NiO (101) surface (P4_2/mmc), 4.9 Å thick film / PBEsol / electron work function 5.12 eV [expt.: NiO (NaCl type, Fm-3m): work function 5.55 eV]
Ti2CN (10-10) surface (R-3m), 3.5 Å thick film / PBEsol / E_surf 3.01 J/m2
TaMoS2Se2 (P3m1) / r2SCAN+rVV10 / density of states N(E) averaged over approximately EF ± 0.4 eV 0.341 states/eV per atom
Sn3SSe5 (R3), sheet, 2 layers / HSE06@PBE / calculated energy gap 1.42 eV [expt.: bulk Sn3SSe5 (alloy, P-3m1): optical gap 1.41 eV (300 K, piezoreflectance)]
Mg2H2O3 (P-3m1), two-dimensional (2D) nanosheet, layer count 2 / revTPSS / calculated minimum vertical band gap 3.084 eV
Hf2NbTi2C5 (010) surface (Imm2), 4.5 Å thick film / r²SCAN / calculated energy gap 0.00 eV
ZnCdC2O6 (R-3), Ga_C, doped with 12.5% gallium / PBEsol / lattice parameter a 4.870 Å / doped-site bond distance d_avg, averaged over the 3 nearest neighbours 1.763 Å / lattice volume change on a per-atom basis 2.941 %
ZnHgSeTe (11-20) surface (R3m), 8.8 Å thick film / PET-OMAD-S (machine-learned potential) / E_surf 0.12 J/m2
Sr2Ag2AsPb (11-20) surface (P-6m2), 4.7 Å thick film / PBE / E_surf 0.59 J/m2
In5GaP5Sb (P3m1), Si_Ga, 1 in every 4 substituted / vdW-DF (remark: doubtful: the moment doesn't fit the electron count, so bands are partly filled on this k-mesh) / M_tot per cell 0.769 μB / maximum site-projected spin moment 0.163 μB
SnGeO4 (Cmmm), V_O[0] (next to 2 Ge and 1 Sn), 24-atom cell, chemical potentials of the pure elements / PBEsol / energy of formation 3.76 eV
LaIrCd (P-62m) / PET-OMat-S (machine-learned potential) / arithmetic mean of the Voigt and Reuss shear moduli 29.08 GPa / VRH Young's modulus 78.66 GPa / elastic constant C11 116.3 GPa / elastic constant C12 71.51 GPa / elastic constant C13 73.30 GPa / elastic constant C33 131.8 GPa
LuNbO4 (I41/amd), (110) surface, 7.6 Å film / HSE06@PBE / calculated energy gap 5.62 eV
Li2TaNbO6 (010) surface (Amm2), 9.8 Å thick film / PBEsol / E_vac − E_CBM 4.50 eV
Ge3Si (11-20) surface (R3m), 4.0 Å film with H-terminated surfaces / MS2 / E_vac − E_CBM 2.69 eV
MnPdGe (P-62m), (10-10) surface, 16.3 Å film / PBEsol / mean nearest-neighbour (NN) spacing 2.533 Å / film thickness t from the outermost nuclear positions 14.42 Å / minimum nearest-neighbour distance 2.426 Å
CdCoF4 (010) surface (Cmmm), 3.5 Å thick film / PBEsol / E_surf 0.56 J/m2
Sn3Ge3N8 (R-3m), neutral Ge vacancy (6-fold site), 28-atom cell / revPBE / calculated largest energy gap near the Fermi level 0.224 eV / calculated energy gap between occupied and unoccupied states 0.000 eV
SnPtS4 (C2/m) / LDA (VWN) / conduction-band effective mass 0.42 mₑ
RuNiSi2 (P2_1), As_Si (next to 3 Ni, 4 Ru and 6 Si), 1 in every 16 substituted / PBE / calculated energy gap between occupied and unoccupied states 0.000 eV
HfSnS2Se2 (P2/m), sheet, 2 layers / HSEsol (remark: doubtful: the run may have ended in a false, metastable or unconverged electronic or spin state) / calculated energy gap 0.00 eV
BP (P6_3/mmc), two-dimensional (2D) nanosheet, layer count 5 / LDA / energy of cleavage 0.20 J/m2
MgZn2O3 (P3m1), Cu_Mg (site 2 of 2), 1 in every 6 substituted / PBE / M_tot per cell 1 μB / maximum site-projected spin moment 0.592 μB
δ′-NbN (10-10) surface (P6_3/mmc), 5.2 Å thick film / PBEsol / electron work function 3.65 eV [expt.: NbN (phase not stated): work function 3.92 eV]
ZnCdCu2F8 (I422) / r²SCAN (remark: doubtful: it includes the strain energy of another functional's geometry) / energy relative to the composition-weighted average of CdCuF4 and ZnCuF4 in their I4/mcm forms 5.555 meV per atom
BeZrB (11-20) surface (P-6m2), 6.8 Å thick film / r²SCAN / electron work function 3.57 eV
SnSi2N4 (P2_1/m) / PBEsol / calculated largest energy gap near the Fermi level 2.194 eV / calculated energy gap between occupied and unoccupied states 2.194 eV
zinc-blende CdTe (110) surface (F-43m), 4.7 Å thick film / HSE06@PBE / calculated energy gap 2.63 eV [expt.: bulk CdTe (F-43m): band gap 1.49 eV (300 K)]
Sn2S3Se, two-dimensional (2D) nanosheet / PBEsol / E_vac − E_CBM 5.28 eV
Be2MnCo (110) surface (Fm-3m), 3.7 Å thick film / PBE / magnetization M 1.02 μ_B/atom
Bi2Te2S (R3m), two-dimensional (2D) nanosheet, 1 monolayer / LDA (remark: doubtful) / E_vac − E_CBM 3.67 eV
Cd5S3Se2 (11-20) surface (R3m), 6.3 Å thick film / PBE (remark: doubtful: it includes the strain energy of another functional's geometry) / E_surf 0.34 J/m2